How well do first-principles methods describe CuC2NH2Br (P-1)?

Volume
- calculated, PET-MAD-S 1.6+D3(BJ) (machine-learned potential): 13.35 Å³/atom
- calculated, HSE06+D3(BJ): 13.35 Å³/atom
- calculated, PBEsol+D3: 12.69 Å³/atom
- calculated, r²SCAN+D3(BJ): 13.28 Å³/atom
- calculated, r²SCAN+rVV10: 13.23 Å³/atom
- calculated, BEEF-vdW: 15.19 Å³/atom
- calculated, PET-OMAD-S+D3(BJ) (machine-learned potential): 12.51 Å³/atom
- calculated, r²SCAN+D4: 13.4 Å³/atom
- calculated, HSE06+D3: 13.91 Å³/atom
- calculated, rVV10: 13.62 Å³/atom
- calculated, rev-vdW-DF2: 13.63 Å³/atom
- experiment: 13.89 Å³/atom (120 K, diffraction)